Simulation summary

MgLaCuAu in R3m was studied in PET-MAD-S 1.6 (machine-learned potential), where its formation energy equals -0.48 eV per atom.

trigonal ScGeTe₃ in P3̄1m (keeping the ScSiTe₃ lattice) was studied in DD-r²SCANH, where its calculated smallest direct gap equals 1.492 eV.

Within HSE12, tetragonal HgAg₂GeS₄ in I4̄2m is found to have a mean electron effective mass of 0.17 electron masses.

Within DFT-PBEsol, orthorhombic Al₄InN₅ in Imm2 (under biaxial strain of -1% in the (001) plane) is found to have a volume of 11.2 Å³ per atom.

InGa3P4 in R3m was studied in optB86b-vdW, where its volume equals 21.8 Å³ per atom.

CuTe2S in Cm was studied in optB88-vdW, where its density of states within about 0.2 eV of the Fermi level equals 0.289 states/eV per atom, its mean Fermi velocity equals 6.412 10⁵ m/s, its Drude plasma energy (mean over directions) equals 3.784 eV and its resistivity times mean free path, ρλ (mean over directions) equals 25.59 10⁻¹⁶ Ω m².

Within PET-MAD-S 1.6 (machine-learned potential), rhombohedral YRbSeTe in R3m is found to have a shear modulus (Hill average) of 16.04 GPa, a Young's modulus (Hill average) of 39.46 GPa, an elastic constant C11 of 66.40 GPa, an elastic constant C12 of 16.33 GPa, an elastic constant C13 of 16.59 GPa and an elastic constant C33 of 21.43 GPa.

rhombohedral SbInSe₂ in R3m (keeping the AlInSe₂ lattice) was studied in DFT-r2SCAN, where its lowest optical phonon at the zone centre (negative if imaginary) equals 72.73 cm⁻¹.

Within r²SCAN+D3(BJ), H3SBr in R3m (-1.5% uniaxial strain along [1-100]) (remark: doubtful: it relaxed to a cell whose proportions differ from the given one's by over 8%) is found to have a volume of 15.0 Å³ per atom.

Within DFT-PBEsol, cubic Ag₆Mg₂B in Fm3̄m is found to have a resistivity at 300 K of 16.2 μΩ cm.

trigonal B₄N₂PAs in P3m1 (at p = 12 GPa) was studied in WC, where its density of states within about 0.2 eV of the Fermi level equals 0.074 states/eV per atom.

trigonal AlGa₅In₂N₈ in P3m1 was studied in DFT-r2SCAN, where its volume equals 12.3 Å³ per atom.

InGa3NAs3 in Pm (+3% biaxial strain in the (010) plane, other dimensions held) was studied in HSEsol, where its calculated band gap equals 0.00 eV.

Within r²SCAN+rVV10, hexagonal Al₃NiNb₂ in P6₃/mmc is found to have a volume of 14.8 Å³ per atom.

Within DFT-PBEsol, trigonal AgLaNa₂I₆ in P3̄m1 is found to have an elastic constant C11 of 6.70 GPa, an elastic constant C12 of 4.64 GPa, an elastic constant C13 of 0.98 GPa, an elastic constant C33 of 12.28 GPa and an elastic constant C44 of -0.52 GPa.

Within DFT-PBEsol, monoclinic TaLaO₄ in P2/c is found to have a lowest optical phonon at the zone centre (negative if imaginary) of 102.8 cm⁻¹, a mean lattice thermal conductivity at 300 K of 6.186 W/(m K) and a mean lattice thermal conductivity at 300 K with a single isotope of each element of 6.188 W/(m K).

Within DFT-PBEsol, orthorhombic Ta₂Zr₂C₃Si in Imm2 is found to have a volume of 13.2 Å³ per atom.

Within HISS, C40 NbSi₂ (remark: without LO-TO splitting) is found to have a highest zone-center phonon frequency of 419 cm⁻¹.

Within DFT-r2SCAN, tetragonal NiV in P4/nmm is found to have a volume of 11.8 Å³ per atom.

tetragonal InKFr₂H₂F₄ in I4/mmm was studied in DFT-PBEsol, where its shear modulus (Hill average) equals 14.77 GPa, its Young's modulus (Hill average) equals 37.99 GPa, its elastic constant C11 equals 57.47 GPa, its elastic constant C12 equals 27.04 GPa and its elastic constant C13 equals 14.99 GPa.

Within BEEF-vdW, hexagonal TaN in P6₃/mmc is found to have a calculated band gap of 0.00 eV. As measured, TaN (ε, hexagonal B35) has a band gap of 0 eV (a metal, no gap).

monoclinic BiIn₂SbSe₄ in P2/m (under biaxial strain of +0.8% in the (001) plane) was studied in PET-OMAD-S (machine-learned potential) (remark: without LO-TO splitting), where its highest zone-center phonon frequency equals 147 cm⁻¹.

Within DFT-HSE06, monoclinic Sn₂Cd₂As₂PSb in C2 is found to have a hole mass (harmonic mean over directions) of 0.067 m_e and an energy of mixing from Cd2Sn2As3Sb and Cd2Sn2P3Sb in the C2 structure of -3.458 meV/atom.

hexagonal YN in P6₃/mmc (+3% shear deformation between [11̄00] and [112̄0]) was studied in evGW0@r²SCAN, where its calculated smallest direct gap equals 1.999 eV. Experimentally, unstrained YN (Fm-3m) has a smallest direct gap of 1.45 eV (powder, optical absorption edge).

Within PET-OMAD-S (machine-learned potential), monoclinic CdCu₂SiSTe₂Se in Cm (+3.6% shear deformation between [100] and [010]) (remark: without LO-TO splitting) is found to have a highest zone-center phonon frequency of 428 cm⁻¹.

Within MACE-MPA-0 (machine-learned potential), cubic SnAgLaSr in F4̄3m is found to have a longitudinal speed of sound in a polycrystal of 3.389 km/s, a transverse speed of sound in a polycrystal of 1.844 km/s and an elastic Debye temperature of 197.4 K.

Within DFT-r2SCAN, HfSiC2 in Pmc21 (-3.6% biaxial strain in the (001) plane, other dimensions held) is found to have an energy relative to the unstrained cell of 53.38 meV/atom and a mean in-plane stress, positive in tension of -20.07 GPa.

Within r²SCAN+SOC, BaPd2Au4 in I4/mmm is found to have a volume of 19.9 Å³ per atom.

WC-type RuB was studied in MS2, where its density of states within about 0.2 eV of the Fermi level equals 0.254 states/eV per atom, its mean Fermi velocity equals 7.012 10⁵ m/s, its Drude plasma energy (mean over directions) equals 5.913 eV, its Drude plasma energy (in the basal plane) equals 6.745 eV, its Drude plasma energy (along c) equals 3.727 eV and its resistivity times mean free path, ρλ (mean over directions) equals 10.54 10⁻¹⁶ Ω m².

Within rVV10, In2Ga2S3Se in Cm (+3% biaxial strain in the (100) plane) is found to have a lowest optical phonon at the zone centre (negative if imaginary) of 50.78 cm⁻¹.

trigonal InPdSb in P3m1 was studied in OFR2, where its volume equals 21.9 Å³ per atom.

tetragonal SnCs₂I₃Br in I4mm was studied in r²SCAN+D3(BJ), where its calculated band gap equals 1.13 eV.